LAK predicts that GaPt₃ [Pm-3m, no. 221] (lattice parameters set to Pt₃Pb values) has a N(E) within ~0.2 eV of E_F of 0.915 states/eV per atom and an average electron speed at the Fermi level of 3.002 10⁵ m/s.
DFT-HSE06 predicts that CrMo₂W [F-43m, no. 216] (biaxially strained by -0.75% in the (001) plane) has a mean atomic volume of 14 Å³ per atom.
DFT-PBEsol predicts that SnZr₂ [I4/mcm, no. 140] has a lowest optical phonon frequency at Γ (imaginary shown as negative) of 72.63 cm^-1.
PET-MAD-S 1.6+D3(BJ) (machine-learned potential) gives TaAg₃SSe₃ [R3m, no. 160] a Voigt–Reuss–Hill shear modulus of 8.18 GPa, a VRH-averaged elastic modulus E of 21.93 GPa, a single-crystal elastic constant C11 of 31.38 GPa, a single-crystal elastic constant C12 of 14.60 GPa, a single-crystal elastic constant C13 of 20.08 GPa and a single-crystal elastic constant C33 of 35.03 GPa.
Measurements on MgSiO3 (R-3) find a highest zone-centre phonon of 802 cm⁻¹ (powder, 293 K, Raman spectroscopy). r2SCAN+D4 gives MgSiO₃ post-perovskite (remark: without LO-TO splitting) a highest optical phonon frequency at Γ of 835 cm^-1.
r2SCAN+D4 predicts that BSiPN₄ [R3, no. 146] (biaxially strained by +3% in the (10-10) plane) (remark: without LO-TO splitting) has a highest optical phonon frequency at Γ of 1287 cm^-1.
DFT-PBEsol predicts that Ni₂HfSi₂ [Fmmm, no. 69] has a unit-cell edge length a of 5.248 Å, a length of lattice vector b of 5.251 Å, a lattice constant c of 9.598 Å, a density of 8.841 g cm⁻³, an average distance from each atom to its closest neighbor of 2.365 Å and an average distance from Hf to its 16 nearest neighbors of 2.949 Å.
DFT-PBEsol gives SnIrNiTi [I-4m2, no. 119] (lattice parameters set to TiIrRhSn values) (remark: doubtful: differences from other cells or methods may come from unequal k-meshes, smearings or other settings; without LO-TO splitting) a highest optical phonon frequency at Γ of 248 cm^-1.
DFT-r2SCAN gives MgCsI₃ [P6₃/mmc, no. 194] a mean atomic volume of 42 Å³ per atom.
DFT (LDA) gives Mg2Sb2Se3SI2 [Cm] a mean atomic volume of 25 Å³ per atom.
DFT-PBEsol gives MgZn2As2 [P-3m1] a bulk modulus of 68 GPa.
DFT-PBEsol gives half-Heusler TiIrAs [F-43m] (remark: doubtful) a static k value of 26.